Calculated properties

With r²SCAN, we obtain for rhombohedral CuGe3 in R-3m, no. 166 an E_compound − E_competing phases of 41 meV per atom and a density of states at the Fermi level of 0.21 per eV per atom.

When CuS2 (Pa-3) is measured, the bulk modulus is 99 GPa (powder, synchrotron X-ray diffraction in a diamond anvil cell to 29.6 GPa). Calculations on pyrite CuS2 with r2SCAN+rVV10 yield a compression modulus of 92 GPa.

Calculations on tetragonal Co2Li2Na2K2O5 in P4_2/mnm, no. 136 with r2SCAN+U yield a formation energy per atom of -1.5 eV atom⁻¹.

With r²SCAN, we obtain for the (1 1 3) face of tetragonal IrRh4Zr in P4/mmm, no. 123 a surface formation energy of 2.3 J/m2.

Calculations on hexagonal MoBa3Se5 in P-62m, no. 189 with r²SCAN yield a magnetic moment of 0.0 μ_B/atom.

With r2SCAN+rVV10, we obtain for triclinic RuPoBr6 in P-1, no. 2 a formation energy per atom of -0.4 eV atom⁻¹.

Calculations on the (3 3 1) face of cubic SnZnSb2 in F-43m, no. 216 with r2SCAN+rVV10 yield a surface formation energy of 0.6 J/m2.

Calculations on tetragonal Al3Fe4Mn in I4/mmm, no. 139 with r²SCAN (remark: the magnetic order is undecided) yield a magnetic moment of 1.5 μ_B/atom.